DFT results

InAlB2N4 (space group P3m1) by SevenNet-0 (machine-learned potential) => Voigt–Reuss–Hill shear modulus 37.85 GPa, Young's modulus (Voigt–Reuss–Hill average) 106.0 GPa, single-crystal elastic constant C11 202.6 GPa, single-crystal elastic constant C12 169.9 GPa, single-crystal elastic constant C13 101.7 GPa, single-crystal elastic constant C33 504.3 GPa
hexagonal diamond Sn (space group P63/mmc) by GFN1-xTB (tight binding) => Voigt–Reuss–Hill shear modulus 21.08 GPa, Young's modulus (Voigt–Reuss–Hill average) 56.38 GPa, single-crystal elastic constant C11 89.00 GPa, single-crystal elastic constant C12 47.24 GPa, single-crystal elastic constant C13 37.62 GPa, single-crystal elastic constant C33 97.43 GPa; vs experiment: Sn (I41/amd): shear modulus = 20.8 GPa (polycrystal, rolled); Sn (β, I41/amd): Young's modulus = 49.9 GPa (293 K)
Pb2TiSnO6 (space group P4/mmm) by DFT (PBE) => Voigt–Reuss–Hill shear modulus 83.39 GPa, Young's modulus (Voigt–Reuss–Hill average) 213.0 GPa, single-crystal elastic constant C11 276.1 GPa, single-crystal elastic constant C12 102.1 GPa, single-crystal elastic constant C13 104.5 GPa
CaO6Ta2 (space group P4_2/mnm) by MACE-MPA-0 (machine-learned potential) => Voigt–Reuss–Hill shear modulus 80.58 GPa, Young's modulus (Voigt–Reuss–Hill average) 209.3 GPa, single-crystal elastic constant C11 241.3 GPa, single-crystal elastic constant C12 142.7 GPa, single-crystal elastic constant C13 106.5 GPa, single-crystal elastic constant C33 379.3 GPa
wurtzite InN (space group P63mc) by SevenNet-l3i5 (machine-learned potential) => Voigt–Reuss–Hill shear modulus 50.50 GPa, Young's modulus (Voigt–Reuss–Hill average) 133.7 GPa, single-crystal elastic constant C11 197.1 GPa, single-crystal elastic constant C12 99.00 GPa, single-crystal elastic constant C13 82.71 GPa, single-crystal elastic constant C33 214.9 GPa; vs experiment: C12 = 104 GPa (298 K); InN (P63mc): C11 = 225 GPa (film, grazing-incidence inelastic x-ray scattering), C13 = 108 GPa (film, grazing-incidence inelastic x-ray scattering), C33 = 265 GPa (film, grazing-incidence inelastic x-ray scattering)
AlGa2P3 (space group P3m1) by MACE-MPA-0 (machine-learned potential) => Voigt–Reuss–Hill shear modulus 41.79 GPa, Young's modulus (Voigt–Reuss–Hill average) 107.7 GPa, single-crystal elastic constant C11 149.6 GPa, single-crystal elastic constant C12 58.91 GPa, single-crystal elastic constant C13 47.72 GPa, single-crystal elastic constant C33 156.2 GPa
C4GeSn5 (space group Imm2) by PET-MAD-S 1.6 (machine-learned potential) => Voigt–Reuss–Hill shear modulus 63.76 GPa, Young's modulus (Voigt–Reuss–Hill average) 159.9 GPa, Poisson's ratio (Voigt–Reuss–Hill average) 0.254, empirically estimated Vickers hardness 9.628 GPa, longitudinal sound velocity v_l (polycrystalline) 5.416 km s⁻¹, polycrystalline shear wave velocity 3.111 km s⁻¹
RuSi2 (space group Fm-3m) by PET-OMat-S (machine-learned potential) (remark: doubtful: the cell is unstable against strain in DFT) => Voigt–Reuss–Hill shear modulus 43.74 GPa, Young's modulus (Voigt–Reuss–Hill average) 120.8 GPa, single-crystal elastic constant C11 214.8 GPa, single-crystal elastic constant C12 145.2 GPa, single-crystal elastic constant C44 50.99 GPa
Ta2Nb3As5 (space group C2/m) by MACE-MPA-0 (machine-learned potential) => Voigt–Reuss–Hill shear modulus 48.85 GPa, Young's modulus (Voigt–Reuss–Hill average) 130.8 GPa, Poisson's ratio (Voigt–Reuss–Hill average) 0.339, longitudinal sound velocity v_l (polycrystalline) 4.707 km s⁻¹, polycrystalline shear wave velocity 2.321 km s⁻¹, θ_D from elastic constants 292.9 K
AgCl2Li (space group P3m1) by PET-OMat-S (machine-learned potential) => Voigt–Reuss–Hill shear modulus 5.35 GPa, Young's modulus (Voigt–Reuss–Hill average) 14.94 GPa, single-crystal elastic constant C11 27.29 GPa, single-crystal elastic constant C12 18.46 GPa, single-crystal elastic constant C13 22.49 GPa, single-crystal elastic constant C33 41.90 GPa
AlAsB2Sb2 (space group P3m1) by PET-OMat-S (machine-learned potential) => Voigt–Reuss–Hill shear modulus 60.34 GPa, Young's modulus (Voigt–Reuss–Hill average) 145.6 GPa, single-crystal elastic constant C11 165.8 GPa, single-crystal elastic constant C12 43.56 GPa, single-crystal elastic constant C13 30.63 GPa, single-crystal elastic constant C33 203.9 GPa
Al2AsSb (space group R3m) by PET-OMat-S (machine-learned potential) => Voigt–Reuss–Hill shear modulus 32.46 GPa, Young's modulus (Voigt–Reuss–Hill average) 81.82 GPa, single-crystal elastic constant C11 104.7 GPa, single-crystal elastic constant C12 34.61 GPa, single-crystal elastic constant C13 29.56 GPa, single-crystal elastic constant C33 115.1 GPa
Ga2InO6Sc (space group R3) by DFT (PBEsol) => Voigt–Reuss–Hill shear modulus 78.51 GPa, Young's modulus (Voigt–Reuss–Hill average) 207.7 GPa, single-crystal elastic constant C11 328.0 GPa, single-crystal elastic constant C12 164.2 GPa, single-crystal elastic constant C13 124.6 GPa
InGaAlSb3 (space group P3m1) by DFT (PBEsol) (remark: doubtful) => Voigt–Reuss–Hill shear modulus 17.45 GPa, Young's modulus (Voigt–Reuss–Hill average) 46.76 GPa, single-crystal elastic constant C11 70.86 GPa, single-crystal elastic constant C12 48.48 GPa, single-crystal elastic constant C13 26.63 GPa, single-crystal elastic constant C33 92.71 GPa
NaCl-type BrTl, on the lattice of TlCl by PBE+SOC => Voigt–Reuss–Hill shear modulus 7.38 GPa, Young's modulus (Voigt–Reuss–Hill average) 20.30 GPa, single-crystal elastic constant C11 61.16 GPa, single-crystal elastic constant C12 10.15 GPa, single-crystal elastic constant C44 2.09 GPa; vs experiment: unstrained BrTl (Pm-3m): shear modulus = 8.7 GPa, Young's modulus = 24 GPa
SeTeZn2 (space group R3m) by DFT (PBE) => Voigt–Reuss–Hill shear modulus 24.54 GPa, Young's modulus (Voigt–Reuss–Hill average) 63.22 GPa, single-crystal elastic constant C11 87.26 GPa, single-crystal elastic constant C12 32.67 GPa, single-crystal elastic constant C13 28.13 GPa
zinc-blende CTi by DFT (PBEsol) => Voigt–Reuss–Hill shear modulus 33.90 GPa, Young's modulus (Voigt–Reuss–Hill average) 95.48 GPa, single-crystal elastic constant C11 194.5 GPa, single-crystal elastic constant C12 162.8 GPa, single-crystal elastic constant C44 56.07 GPa; vs experiment: CTi (Fm-3m): shear modulus = 188 GPa (isotropic average), Young's modulus = 440 GPa
AsCaClMg (space group Pmm2) by DFT-LDA (remark: doubtful) => Voigt–Reuss–Hill shear modulus 29.17 GPa, Young's modulus (Voigt–Reuss–Hill average) 72.29 GPa, Poisson's ratio (Voigt–Reuss–Hill average) 0.239, longitudinal sound velocity v_l (polycrystalline) 5.138 km s⁻¹, polycrystalline shear wave velocity 3.009 km s⁻¹, θ_D from elastic constants 351.7 K
GaP (space group R-3m) by DFT (PBEsol) => Voigt–Reuss–Hill shear modulus 52.65 GPa, Young's modulus (Voigt–Reuss–Hill average) 129.0 GPa, single-crystal elastic constant C11 152.7 GPa, single-crystal elastic constant C12 44.43 GPa, single-crystal elastic constant C13 30.17 GPa; vs experiment: GaP (F-43m): shear modulus = 56.5 GPa, Young's modulus = 140 GPa
Al4AsB2PSb4 (space group P3m1) by DFT (PBE) (remark: doubtful) => Voigt–Reuss–Hill shear modulus 31.65 GPa, Young's modulus (Voigt–Reuss–Hill average) 81.80 GPa, single-crystal elastic constant C11 101.6 GPa, single-crystal elastic constant C12 55.15 GPa, single-crystal elastic constant C13 32.00 GPa, single-crystal elastic constant C33 151.2 GPa
NiRhRu (space group P3m1) by PET-OMat-S (machine-learned potential) => Voigt–Reuss–Hill shear modulus 126.4 GPa, Young's modulus (Voigt–Reuss–Hill average) 322.3 GPa, single-crystal elastic constant C11 444.6 GPa, single-crystal elastic constant C12 157.5 GPa, single-crystal elastic constant C13 125.3 GPa, single-crystal elastic constant C33 447.0 GPa
GeO8SiZn4 (space group I-4) by rigid-ion Morse (force field) => Voigt–Reuss–Hill shear modulus 41.32 GPa, Young's modulus (Voigt–Reuss–Hill average) 112.6 GPa, single-crystal elastic constant C11 158.1 GPa, single-crystal elastic constant C12 109.5 GPa, single-crystal elastic constant C13 132.6 GPa, single-crystal elastic constant C33 196.3 GPa
In5P3Bi2 (space group I-4m2), on the lattice of In5P3Sb2 by SevenNet-0 (machine-learned potential) => Voigt–Reuss–Hill shear modulus 8.76 GPa, Young's modulus (Voigt–Reuss–Hill average) 24.71 GPa, single-crystal elastic constant C11 58.98 GPa, single-crystal elastic constant C12 36.63 GPa, single-crystal elastic constant C13 40.12 GPa, single-crystal elastic constant C33 58.73 GPa
InP by PW91 => Voigt–Reuss–Hill shear modulus 30.90 GPa, Young's modulus (Voigt–Reuss–Hill average) 79.03 GPa, energy relative to wurtzite -6.12 meV atom⁻¹; vs experiment: shear modulus = 33 GPa, Young's modulus = 89 GPa
Pb3Si (space group P-4m2) by SevenNet-0 (machine-learned potential) (remark: doubtful: it relaxed to a cell whose proportions differ from the given one's by over 8%) => Voigt–Reuss–Hill shear modulus 3.83 GPa, Young's modulus (Voigt–Reuss–Hill average) 11.00 GPa, single-crystal elastic constant C11 30.38 GPa, single-crystal elastic constant C12 23.78 GPa, single-crystal elastic constant C13 27.75 GPa, single-crystal elastic constant C33 42.38 GPa
F2HY (space group P4/mmm) by SevenNet-l3i5 (machine-learned potential) => Voigt–Reuss–Hill shear modulus 23.44 GPa, Young's modulus (Voigt–Reuss–Hill average) 63.60 GPa, single-crystal elastic constant C11 204.6 GPa, single-crystal elastic constant C12 19.85 GPa, single-crystal elastic constant C13 15.01 GPa, single-crystal elastic constant C33 162.2 GPa
O4SeSn (space group Cmmm) by PET-OMAD-S (machine-learned potential) => Voigt–Reuss–Hill shear modulus 51.38 GPa, Young's modulus (Voigt–Reuss–Hill average) 140.2 GPa, Poisson's ratio (Voigt–Reuss–Hill average) 0.365, longitudinal sound velocity v_l (polycrystalline) 6.304 km s⁻¹, polycrystalline shear wave velocity 2.910 km s⁻¹, θ_D from elastic constants 427.1 K
ScN (space group Fm-3m), on the lattice of InN by r2SCAN meta-GGA => Voigt–Reuss–Hill shear modulus 123.9 GPa, Young's modulus (Voigt–Reuss–Hill average) 285.7 GPa, single-crystal elastic constant C11 247.4 GPa, single-crystal elastic constant C12 81.93 GPa, single-crystal elastic constant C44 162.4 GPa
SSeSn2 (space group R-3m) by DFT (PBE) => Voigt–Reuss–Hill shear modulus 29.93 GPa, Young's modulus (Voigt–Reuss–Hill average) 75.09 GPa, single-crystal elastic constant C11 88.93 GPa, single-crystal elastic constant C12 26.57 GPa, single-crystal elastic constant C13 37.97 GPa, single-crystal elastic constant C33 75.86 GPa
NaSbSe2 (space group R-3m) by SevenNet-0 (machine-learned potential) => Voigt–Reuss–Hill shear modulus 16.90 GPa, Young's modulus (Voigt–Reuss–Hill average) 44.06 GPa, single-crystal elastic constant C11 65.59 GPa, single-crystal elastic constant C12 27.11 GPa, single-crystal elastic constant C13 25.31 GPa, single-crystal elastic constant C33 51.91 GPa
MoO6W (space group P4/mmm) by PET-MAD-S 1.6 (machine-learned potential) => Voigt–Reuss–Hill shear modulus 116.2 GPa, Young's modulus (Voigt–Reuss–Hill average) 296.3 GPa, single-crystal elastic constant C11 567.4 GPa, single-crystal elastic constant C12 45.90 GPa, single-crystal elastic constant C13 45.61 GPa, single-crystal elastic constant C33 564.1 GPa
Mg2O6SiTi (space group R3) by r²SCAN+D3(BJ) => Voigt–Reuss–Hill shear modulus 111.8 GPa, Young's modulus (Voigt–Reuss–Hill average) 282.3 GPa, single-crystal elastic constant C11 400.9 GPa, single-crystal elastic constant C12 160.3 GPa, single-crystal elastic constant C13 93.19 GPa